| Compound | Symmetry | Theory | Result | measured |
|---|---|---|---|---|
| BaMg₂Sb₂ | P3̄m1, #164 | PET-OMAD-S (machine-learned potential) | c44 27.62 GPa; polycrystalline Poisson's ratio ν (Hill average) 0.238; aggregate compressional wave velocity V_P 3.892 km s⁻¹; transverse sound velocity v_t of the polycrystalline aggregate 2.281 km s⁻¹; θ_D^el 238.2 K | - |
| LuPd2Sn | Fm-3m | optB88-vdW | c44 51.15 GPa; polycrystalline Poisson's ratio ν (Hill average) 0.375; aggregate compressional wave velocity V_P 3.821 km s⁻¹; transverse sound velocity v_t of the polycrystalline aggregate 1.708 km s⁻¹; θ_D^el 214.1 K | Debye temperature 246 K (cubic L21 Heusler, ceramic, calorimetric, relaxation calorimetry) |
| Ni₃Sn₂Te₂ | R3̄m, #166 | PET-MAD-S 1.6 (machine-learned potential) | c44 42.15 GPa; polycrystalline Poisson's ratio ν (Hill average) 0.334; aggregate compressional wave velocity V_P 3.544 km s⁻¹; transverse sound velocity v_t of the polycrystalline aggregate 1.769 km s⁻¹; θ_D^el 220.0 K | - |
| Zr₂VCN₂ | I4mm, #107 | PET-OMAD-S (machine-learned potential) | c44 105.5 GPa; polycrystalline Poisson's ratio ν (Hill average) 0.254; aggregate compressional wave velocity V_P 7.896 km s⁻¹; transverse sound velocity v_t of the polycrystalline aggregate 4.535 km s⁻¹; θ_D^el 672.5 K | - |
| InAlP₂ | P4̄m2, #115 | PET-OMAD-S (machine-learned potential) | c44 43.81 GPa; polycrystalline Poisson's ratio ν (Hill average) 0.300; empirical-model Hv 5.109 GPa; aggregate compressional wave velocity V_P 5.649 km s⁻¹; transverse sound velocity v_t of the polycrystalline aggregate 3.018 km s⁻¹; θ_D^el 354.1 K | - |
| Cu | Fm-3m | DFT-PBEsol | c44 91.87 GPa; polycrystalline Poisson's ratio ν (Hill average) 0.341; aggregate compressional wave velocity V_P 5.115 km s⁻¹; transverse sound velocity v_t of the polycrystalline aggregate 2.512 km s⁻¹; θ_D^el 373.7 K | C44 75.8 GPa (fcc), Poisson's ratio 0.35 (fcc), longitudinal speed of sound 4660 m/s (ultrasonic), transverse speed of sound 2260 m/s (mean value), Debye temperature 340 K (fcc) |
| AuAg₂Sn | P6̄m2, #187 | DFT-PBEsol | c44 10.35 GPa; orientationally averaged unscreened plasma frequency 8.256 eV; intraband plasma frequency ω_p (E ∥ ab) 8.679 eV; c-axis unscreened plasma energy 7.337 eV; direction-averaged resistivity scaling figure of merit (ρ_0λ) 9.222 10⁻¹⁶ Ω m²; ρλ perpendicular to the c-axis 8.214 10⁻¹⁶ Ω m² | - |
| HgAl2Te4 | I-4 | PET-MAD-S 1.6 (machine-learned potential) | c44 25.98 GPa; polycrystalline Poisson's ratio ν (Hill average) 0.256; aggregate compressional wave velocity V_P 3.127 km s⁻¹; transverse sound velocity v_t of the polycrystalline aggregate 1.790 km s⁻¹; θ_D^el 184.8 K | - |